Simulation summary

- SnMgSTe (R3m), under biaxial strain of -0.5% in the (0001) plane: r²SCAN+rVV10 strain normal to the (0001) plane 0.621 %
- beta-NaFeO2-type zinc germanium dinitride, under biaxial strain of +3% in the (001) plane: DFT (r2SCAN) calculated smallest direct gap 1.902 eV [experiment: unstrained ZnGeN2 (Pna21): band gap = 3.2 eV]
- Hf3TiO8 (P-4m2), on the lattice of Hf3ZrO8: revPBE mean electron mass 1.34 electron masses
- CaMg2N2 (calcium magnesium nitride) (P-3m1): PET-OMat-S (machine-learned potential) volume 13.4 Å³ per atom
- ZrCu2Ag (Fm-3m): DFT (PBEsol) bulk modulus 140 GPa
- LaYGa2O6 (P4/mmm): DFT (LDA) (remark: doubtful: it includes the strain energy of another functional's geometry) energy of formation -2.85 eV per atom
- Sn2GeSiO8 (I-4): DFT (r2SCAN) energy of formation -2.02 eV per atom
- CuAl (R-3m): DFT (r2SCAN) calculated band gap 0.00 eV [experiment: CuAl (C2/m): band gap = 0 eV (metallic, no gap)]
- La4B2N5 (C2/m), -1.6% uniaxial strain along [100]: DFT (PBEsol) longest distance from La to its first shell of neighbours 2.955 Å, mean transverse strain 0.453 %
- wurtzite GaAs (P63mc), +1.5% uniaxial strain along [0001]: GW (G0W0 from PBE) calculated smallest direct gap 1.002 eV [experiment: unstrained GaAs (cubic, F-43m): band gap = 1.4 eV (298 K)]
- EuAu3Si (P4/nmm): PBE+U volume 21.7 Å³ per atom
- CrW2CN2 (Amm2): PET-OMat-S (machine-learned potential) volume 9.8 Å³ per atom
- Na2H2OS (Pm), uniaxially strained by +1.6% along [001]: PET-OMAD-S (machine-learned potential) volume 14.0 Å³ per atom
- Ag (metallic silver) (Fm-3m): DFT (LDA) volume 16.2 Å³ per atom [experiment: volume = 16.87 Å³/atom (diffraction)]
- fluorite-type SiO2 (Fm-3m): DFT (PBE) (remark: doubtful: it includes the strain energy of another functional's geometry) energy of formation -1.47 eV per atom [experiment: SiO2 (tridymite): formation enthalpy = -217.1 kcal/mol]
- InGaO3 (R3c), lattice fixed to that of BiGaO3: MACE-MPA-0 (machine-learned potential) shear modulus (Hill average) 31.68 GPa, Young's modulus (Hill average) 83.21 GPa, elastic constant C11 156.0 GPa, elastic constant C12 89.89 GPa, elastic constant C13 17.99 GPa, elastic constant C33 127.9 GPa
- HfMoO5 (Pm), +3% biaxial strain in the (001) plane: PET-OMat-S+D3(BJ) (machine-learned potential) volume 14.3 Å³ per atom
- alpha-trigermanium tetranitride, at p = 4 GPa: HSE06@PBE calculated smallest direct gap 3.977 eV
- GaSe, sheet, +1% biaxial strain in its plane: hybrid DFT (HSE06) ionization potential 6.33 eV
- rhombohedral double perovskite Ba2BiTaO6, under biaxial strain of +1% in the (0001) plane: PET-OMAD-S (machine-learned potential) energy relative to the unstrained cell 2.164 meV/atom, mean in-plane stress, positive in tension 2.227 GPa
- Cs2NaInCl6 (cesium sodium indium chloride) (Fm-3m), under biaxial strain of +0.8% in the (001) plane: GLLB-SC mean electron mass 0.57 electron masses
- gamma′-Fe4C (Pm-3m): DFT (PBE) volume 10.6 Å³ per atom
- HfNI (hafnium nitride iodide), sheet, ε_biax = -2% in plane: HSEsol ionization potential 5.28 eV
- indium monoantimonide-I, uniaxially strained by +1% along [111], zero transverse strain: DFT (r2SCAN) mean distance to the nearest neighbour 2.846 Å, shortest distance from In to its first shell of neighbours 2.846 Å, longest distance from In to its first shell of neighbours 2.855 Å